Pt2S3Se5Sn2 (Pm, #6) was studied in rev-vdW-DF2, where its mean atomic volume equals 22.4 Å³/atom.

Within TM, Pd4Pt2TiZr (P4/mmm, #123) is found to have a near-Fermi-level density of states (DOS, window half-width ≈ 0.2 eV) of 0.363 states/eV per atom.

Within r²SCAN, TaCoSn (P-62m) is found to have a ΔEf of 0.06 eV atom⁻¹.

Y2Si2O7 (Fd-3m) was studied in MACE-MPA-0 (machine-learned potential), where its polycrystalline longitudinal elastic wave velocity vl equals 8.739 km/s, its aggregate shear-wave velocity VS equals 4.868 km/s and its θD from elastic constants equals 738.9 K.

chloranil (C6Cl4O2) (1.5 GPa) was studied in HSE06+D3(BJ), where its lowest zone-centre optic mode frequency (negative when imaginary) equals 24.47 1/cm.

Within r²SCAN, CoGe2 (P4_2/mnm, #136) (+3% biaxial strain parallel to (001), zero out-of-plane strain) is found to have a mean distance to the closest neighbouring atom of 2.346 angstrom, a minimum first-shell distance around Ge of 2.346 angstrom and a first-shell Ge bond distance (max.) of 2.351 angstrom.

NbWMoS6 (P3m1) (+3% uniaxial strain along [11-20]) was studied in HSE06+D3(BJ), where its near-Fermi-level density of states (DOS, window half-width ≈ 0.2 eV) equals 0.226 states/eV per atom, its E(ε) − E(0) equals 9.756 meV per atom and its uniaxial tensile stress (negative in compression) equals 6.145 GPa.

Within r2SCAN+D3(BJ)-ATM, C18H16N2O4 (P-1, #2) (3 GPa) is found to have a calculated electronic band gap of 2.55 eV.

Y2ScAlN4 (Cmmm) was studied in HSE, where its mean atomic volume equals 12.5 Å³/atom.

Pt7V (Fm-3m, #225) (2 GPa) was studied in r²SCAN (remark: doubtful), where its net magnetic moment μ equals 0.21 Bohr magnetons per atom.

F6HoKNaRb (P4/nmm, #129) was studied in PBEsol+SOC, where its largest on-site spin moment equals 3.746 Bohr magnetons, its largest orbital moment magnitude on any atom equals 3.185 Bohr magnetons and its energy relative to the F-43m ordering equals 49.74 meV per atom.

Within SevenNet-l3i5+D3(BJ) (machine-learned potential), C3H20N4S10 (Fmm2, #42) is found to have a lowest zone-centre optic mode frequency (negative when imaginary) of -27.68 1/cm.

Bi2La8SSeTe4 (C2/m, #12) was studied in HSE, where its mean atomic volume equals 32.6 Å³/atom.

AsGaO4 (P2_1/c, #14) (in the ScAsO4 lattice) was studied in r²SCAN, where its aggregate shear-wave velocity VS equals 4.290 km/s and its θD from elastic constants equals 646.1 K.

O4TiZr (P-42_1m, #113) was studied in r2SCAN+rVV10, where its hole effective mass mh* harmonically averaged over directions equals 2.214 mₑ.

Within r²SCAN, HgSnSr2 (P4/mmm, #123) (67% unlike-species pairs, P4/mmm ordering) is found to have a mean atomic volume of 32.6 Å³/atom.

Within LDA, Al5Rh2Ti (Cm, #8) (ε_[001] = -1.6%, uniaxial) is found to have a calculated electronic band gap of 0.00 eV.

IrPd (I41/amd) (on the lattice of IrNi) was studied in GGA-PBEsol, where its C13 equals 463.7 GPa, its C33 equals 823.1 GPa, its C44 equals 273.5 GPa, its Voigt-Reuss-Hill Poisson ratio ν_VRH equals 0.328, its polycrystalline longitudinal elastic wave velocity vl equals 6.677 km/s and its aggregate shear-wave velocity VS equals 3.376 km/s.

Within HSEsol, Ag2AlPbSe4 (I222, #23) is found to have a calculated electronic band gap of 0.00 eV.

wolframite-type MoNiO4 (-3% (001) biaxial strain) was studied in HSE, where its largest on-site spin moment equals 1.711 Bohr magnetons, its E(ε) − E(0) equals 18.46 meV per atom and its average in-plane stress (tensile positive) equals -9.361 GPa. In experiments on unstrained MoNiO4 (C2/m), the ordered moment is 1.62 μB (for Ni, 1.5 K, neutron powder diffraction).

Within LDA, AlInS3 (P6_3/mmc, #194) (+2% (10-10) biaxial strain) is found to have a calculated electronic band gap of 0.84 eV.

Mo3S2Se6Ti (P3m1, #156) was studied in vdW-DF-cx, where its near-Fermi-level density of states (DOS, window half-width ≈ 0.4 eV) equals 0.156 states/eV per atom.

CoH5La (Immm, #71) (6 GPa) was studied in TASK, where its near-Fermi-level density of states (DOS, window half-width ≈ 0.2 eV) equals 0.082 states/eV per atom.

Within vdW-DF-C09, GeILaZn (R-3m, #166) (+2.4% (0001) biaxial strain) is found to have a calculated electronic band gap of 0.56 eV.